Computed values

[DFT-r2SCAN] orthorhombic Mo₂NbSi₆ (space group C222, no. 21) (remark: without LO-TO splitting): top optical phonon = 424 cm-1
[DFT-HSE06] tetragonal Pt₃Ti (space group I4/mmm, no. 139) (remark: without LO-TO splitting): top optical phonon = 182 cm-1
[PET-MAD-S 1.6+D3(BJ) (machine-learned potential)] orthorhombic In₂SSe₂ (space group Imm2, no. 44) (remark: without LO-TO splitting): top optical phonon = 346 cm-1
[DFT-PBEsol] hexagonal InPd (space group P6₃/mmc, no. 194) (remark: without LO-TO splitting): top optical phonon = 193 cm-1
[HSE03] hexagonal Li₅Pd (space group P6̄2m, no. 189) (remark: without LO-TO splitting): top optical phonon = 418 cm-1
[HSE06+D3(BJ)] monoclinic Br₈MgPb₂Zn (space group C2/m, no. 12), uniaxial [010] strain of -1.5% (remark: without LO-TO splitting): top optical phonon = 236 cm-1
[DFT-r2SCAN] monoclinic As₂Be₂GeSb₂Sn (space group C2, no. 5) (remark: without LO-TO splitting): top optical phonon = 513 cm-1
[DFT-PBEsol] monoclinic Cl₂INa (space group C2/c, no. 15), (001) biaxial strain, ε = +1% (remark: without LO-TO splitting): top optical phonon = 262 cm-1
[Stillinger-Weber (force field)] orthorhombic Hg₄SSe₂Te (space group Pmm2, no. 25), constrained to the Cd₄SSe₂Te lattice (remark: without LO-TO splitting): top optical phonon = 335 cm-1
[DFT (LDA)] CuAsTe (space group P-3m1) (remark: without LO-TO splitting): top optical phonon = 253 cm-1
[DFT-PBEsol] rhombohedral InO₆V₃ (space group R3, no. 146) (remark: without LO-TO splitting): top optical phonon = 546 cm-1
[DFT-PBEsol] orthorhombic AgAl₉NbW (space group Fmm2, no. 42) (remark: without LO-TO splitting): top optical phonon = 365 cm-1
[r²SCAN+D3(BJ)] tetragonal BeSe (space group P4/nmm, no. 129), uniaxial [100] strain of -1% (remark: without LO-TO splitting): top optical phonon = 624 cm-1; vs measured: BeSe (F-43m): highest zone-centre phonon 501 cm⁻¹ (film, Raman scattering)
[DFT-PBEsol] K2H6SiO6 (space group R-3) (remark: without LO-TO splitting): top optical phonon = 3355 cm-1
[DFT-PBEsol] rhombohedral NbZr₆ (space group R3̄, no. 148) (remark: without LO-TO splitting): top optical phonon = 169 cm-1
[DFT-PBEsol] tetragonal GeIrMoSi (space group P4mm, no. 99) (remark: without LO-TO splitting): top optical phonon = 323 cm-1
[DFT-PBEsol] BaCdPt2Al (space group I-4m2) (remark: doubtful: it relaxed to a cell whose proportions differ from the given one's by over 8%; without LO-TO splitting): top optical phonon = 220 cm-1
[DFT-HSE06] rhombohedral CsF₆Os (space group R3̄, no. 148), uniaxial [11̄00] strain of +3% (remark: without LO-TO splitting): top optical phonon = 691 cm-1
[LDA+SOC] KCuC2 (space group P4/mmm) (remark: without LO-TO splitting): top optical phonon = 1989 cm-1; vs measured: KCuC2 (P42/mmc): highest zone-centre phonon 1959 cm⁻¹ (powder, Raman)
[DFT-PBEsol] AgGa3As2Te2 (space group P-4m2) (remark: without LO-TO splitting): top optical phonon = 251 cm-1
[DFT-r2SCAN] orthorhombic ordered Sn₀.₂₅Si₀.₇₅O₂ (space group Pmmm, no. 47) (remark: without LO-TO splitting): top optical phonon = 970 cm-1
[DFT (LDA)] InGaS2 (space group P21/m), +2.4% biaxial strain in the (010) plane (remark: without LO-TO splitting): top optical phonon = 416 cm-1
[DFT-r2SCAN] BaCa2As2 (space group P-3m1) (remark: without LO-TO splitting): top optical phonon = 208 cm-1
[DFT-r2SCAN] monoclinic AlGaIn₂Te₄ (space group C2, no. 5) (remark: without LO-TO splitting): top optical phonon = 312 cm-1
[DFT-r2SCAN] rhombohedral Ta₂W₃ (space group R3̄m, no. 166) (remark: without LO-TO splitting): top optical phonon = 203 cm-1
[r²SCAN+D3(BJ)] rhombohedral CuTe₂Y (space group R3m, no. 160) (remark: without LO-TO splitting): top optical phonon = 229 cm-1
[DFT (LDA)] BSeCl (space group Amm2), +2% uniaxial strain along [010] (remark: without LO-TO splitting): top optical phonon = 991 cm-1
[DFT-PBEsol] tetragonal F₅Fr₂NbO (space group I4mm, no. 107), uniaxial [100] strain of -4.5% (remark: without LO-TO splitting): top optical phonon = 868 cm-1
[MACE-MPA-0 (machine-learned potential)] MnAl (space group Pm-3m), -1.6% biaxial strain in the (110) plane (remark: without LO-TO splitting): top optical phonon = 290 cm-1
[DFT-HSE06] TaW4 (space group R-3m), +2% biaxial strain in the (11-20) plane (remark: without LO-TO splitting): top optical phonon = 206 cm-1
[DFT-r2SCAN] monoclinic LiNaPbSe₄Zn (space group Pc, no. 7) (remark: without LO-TO splitting): top optical phonon = 325 cm-1
[PET-OMat-S (machine-learned potential)] FePtF6 (space group R-3) (remark: without LO-TO splitting): top optical phonon = 627 cm-1